Calculated properties

With SOGGA, we obtain for Sr_La in hexagonal LaAuSi [P-6m2] (1 of 8 replaced) a substitution energy of 0.74 eV.

With DFT-r2SCAN, we obtain for the (101) surface of W4Rh5Zn [P4/mmm] (8.2 Å film) a density of states within about 0.2 eV of the Fermi level of 0.711 states/eV per atom.

With DFT-PBEsol, we obtain for Ge_C (next to 4 Ta and 2 W) in tetragonal Ta2W3TiC6 [P4mm] (1 of 24 replaced) a substitution energy of 4.33 eV.

With DFT-HSE06, we obtain for a neutral S-on-Te antisite (site 1 of 2) in Cd2STe [Cm] (32-atom cell) a computed widest gap near the Fermi level of 1.281 eV and a computed gap between filled and empty levels of 1.281 eV.

With HSE12s+SOC, we obtain for a hexagonal NbAuSe2(11-20) slab [P6_3/mmc] (8.5 Å thick film) a work function of 4.44 eV.

Calculations on a freestanding sheet of monoclinic Ge2SbS3 [P2_1/m] (2-layer) with DFT-HSE06 yield a work function of 5.23 eV.

Calculations on hexagonal YSeF [P-6m2] with DFT-HSE06 yield a computed widest gap near the Fermi level of 2.370 eV and a computed gap between filled and empty levels of 2.370 eV.

With rev-vdW-DF2, we obtain for a neutral Cd-on-S antisite in Yb2CdS4 [I41/amd] (28-atom cell) (remark: doubtful: a label or description may not fit the structure that was computed) a density of states within about 0.4 eV of the Fermi level of 0.283 states/eV per atom.

Calculations on rhombohedral Mg4PdAu2 [R-3m] with DFT-PBEsol yield a bulk modulus of 78 GPa.

Calculations on a monoclinic K2CdCl4(1 0 0) slab [C2/m] (17.2 Å thick film) with optB88-vdW (remark: doubtful: it includes the strain energy of another functional's geometry) yield a surface energy of 0.30 J/m².

With DFT (LDA), we obtain for the (101) surface of Ba3Mg2 [P4/mmm] (8.4 Å film) a computed band gap of 0.00 eV.

With HISS, we obtain for a sheet of TeSe2 [R-3m] (5 layers) an electron affinity of 5.19 eV.

With DFT-HSE06, we obtain for a neutral Pd vacancy in Sr2PdAg [P21/m] (32-atom cell) a density of states within about 0.4 eV of the Fermi level of 0.432 states/eV per atom.

With DFT-HSE06, we obtain for a neutral Cr vacancy in TaWCr4 [F-43m] (24-atom cell) a density of states within about 0.4 eV of the Fermi level of 0.645 states/eV per atom.

Calculations on the (100) surface of InRhO3 [Pnma] (5.4 Å film) with HISS yield a computed band gap of 2.17 eV.

With PET-OMAD-S (machine-learned potential), we obtain for Hf_Sr (9-fold site) in tetragonal Sr2Ir2InSi [P4mm] (1 of 8 replaced) a substitution energy of 0.42 eV.

Calculations on a rhombohedral InAl3BAs5(11-20) slab [R3m] (5.9 Å thick film) with DFT-r2SCAN yield a surface energy of 0.59 J/m².

With PBE0, we obtain for SrGe2O5 [C2/c] a computed widest gap near the Fermi level of 5.088 eV and a computed gap between filled and empty levels of 5.088 eV.

Calculations on rhombohedral PdNi3 [R-3m] with PET-OMat-S (machine-learned potential) yield a shear modulus (Hill average) of 80.00 GPa, a Young's modulus (Hill average) of 210.4 GPa, an elastic constant C11 of 315.0 GPa, an elastic constant C12 of 140.3 GPa, an elastic constant C13 of 115.3 GPa and an elastic constant C33 of 337.4 GPa.

With DFT-r2SCAN, we obtain for the (001) surface of V2TaNbO8 [Immm] (10.0 Å film) a net moment of 0.33 μB per atom.

Calculations on Ag_Au⁰ in tetragonal Mg2Au4AgZn [P4/mmm] (32-site supercell) with DFT-HSE06 yield a density of states within about 0.4 eV of the Fermi level of 0.238 states/eV per atom.

Calculations on Pt_Nb (7-fold site) in tetragonal Nb5Se4 [I4/m] (1 of 15 replaced) with DFT-HSE06 yield a density of states within about 0.4 eV of the Fermi level of 0.365 states/eV per atom.

Calculations on a rhombohedral MgYRh4Sb2(11-20) slab [R-3m] (4.4 Å thick film) with DFT-PBEsol yield a surface energy of 1.08 J/m².

Measurements on GeCu2O4 (I41/amd) find an ordered moment of 0.89 μB (for Cu, 2 K, neutron powder diffraction). Calculations on monoclinic GeCu2O4 [C2/c] with HSE03 yield a computed widest gap near the Fermi level of 2.917 eV, a computed gap between filled and empty levels of 2.917 eV and a largest spin moment on one atom of 0.760 μB.

With DFT-r2SCAN, we obtain for a tetragonal ZrCoSi(1 0 0) slab [P4/nmm] (16.7 Å thick film) a density of states within about 0.2 eV of the Fermi level of 0.690 states/eV per atom.

Measurements on Ti5Si4 (P41212) find a formation enthalpy of -683 kJ/mol, or -0.786 eV/atom (mass spectrometry). With DFT-PBEsol, we obtain for tetragonal Ti5Si4 [P4_12_12] an energy of formation of -0.87 eV per atom.

With DFT-r2SCAN, we obtain for In_Si in gamma-Y2Si2O7 (1 of 8 replaced) a substitution energy of 7.84 eV.

With DFT-PBEsol, we obtain for Br_Se (site 1 of 2) in a sheet of ordered GeS0.25Se0.5Te0.25 (1 of 8 replaced) a lattice constant a of 3.881 Å, a lattice constant b of 8.435 Å, a height between the outermost atoms of 4.004 Å, a mean distance from the doped site to its 3 nearest neighbours of 2.814 Å and a change in area per atom of 0.324 %.

With MACE-MPA-0 (machine-learned potential), we obtain for monoclinic Ir7Rh3 [C2/m] (remark: without LO-TO splitting) a top optical phonon of 200 cm⁻¹.

Calculations on orthorhombic Cu2ZnGeSe4 [Fmm2] with AK13 yield a median energy of the optical transitions of 3.908 eV.

With HSEsol, we obtain for Te_I (next to 2 Ca and 1 Sr) in a sheet of Sr2CaI6 (1 of 18 replaced) an ionization potential of 6.63 eV.

Calculations on an orthorhombic Zn3SSeTe(1 0 0) slab [Imm2] (8.1 Å thick film) with DFT-r2SCAN yield a surface energy of 0.36 J/m².